Simulation summary

[r²SCAN] ZrCoNiZn (space group F4̄3m): volume per atom = 14 Å3/atom
[PET-OMat-S (machine-learned potential)] Co5Pt3Ge4 (space group Pm): volume per atom = 13 Å3/atom
[r2SCAN+rVV10] MgZrNi (space group P6̄2m): volume per atom = 17 Å3/atom
[GGA-PBEsol] Sr₂Pt₂GaSn₃ (space group P1): volume per atom = 23 Å3/atom
[EAM (force field)] nickel monoaluminide (NiAl) (space group P2₁3): volume per atom = 14 Å3/atom; vs experimental value: NiAl (Pm-3m): volume = 11.96 Å³/atom (diffraction)
[r²SCAN] BaCa₃Sb₂O (space group I4mm): volume per atom = 29 Å3/atom
[rVV10] Bi₂Sb₂S₃Te₃ (space group P2/m): volume per atom = 31 Å3/atom
[GGA-PBEsol] LuAlF₆ (space group Fm3̄m): volume per atom = 15 Å3/atom
[MACE-MPA-0 (machine-learned potential)] Sr₃SiO (space group Pnma): volume per atom = 26 Å3/atom; vs experimental value: volume = 25.54 Å³/atom (diffraction)
[HSE] LiAg2PSe4 (space group I-42m): volume per atom = 25 Å3/atom
[MACE-MPA-0 (machine-learned potential)] Cr₃C (space group Pnma): volume per atom = 10 Å3/atom
[r²SCAN] Mo₃IrPtAl₃ (space group P3): volume per atom = 15 Å3/atom